Computed values

When a neutral W-site vacancy (8-fold site) in W5Ge3 in P6_3/mcm (Ge-rich case, periodic cell with 32 atoms) is calculated with PBE (remark: doubtful: it includes the strain energy of another functional's geometry), the defect formation enthalpy ΔH_f is -1.52 eV.

We ran SevenNet-l3i5 (machine-learned potential) on the (110) surface of B2 TiCo in Pm-3m (8.4 Å film) and found that its surface formation energy is 1.44 J m⁻².

When O3-type NaCrS2 in R-3m is calculated with r2SCAN, the max. atomic spin moment m_s is 3.039 μB. As measured, it has an ordered moment of 3 μB (O3-type layered, rhombohedral, for Cr, quoted experimental value).

When Hg incorporated on the In sublattice (site 2 of 3) in TlIn3N4 in P3m1 (substitution level 1/12) is calculated with PBE+D3, the calculated energy gap between occupied and unoccupied states is 0.000 eV.

We ran PBE on the phenacite-type Ge3N4(0001) surface (d_slab = 6.2 Å) and found that its electron affinity χ is 5.12 eV.

When the ordered Cd0.5Zn0.5Se(11-20) surface in P3m1 (d_slab = 8.3 Å) is calculated with PBEsol, the electron affinity χ is 4.08 eV.

When a neutral Ni vacancy in Ir2NiSi6 in C2/m (36-atom cell, from the pure elements) is calculated with r2SCAN (remark: doubtful: it includes the strain energy of another functional's geometry), the defect formation enthalpy ΔH_f is 2.76 eV.

When Si substituting for P (next to 1 Al and 3 In) in InAlP2 in P3m1 (1 in 18) is calculated with PBEsol (remark: doubtful), the net spin magnetic moment per cell is 0.482 μB and the max. atomic spin moment m_s is 0.059 μB.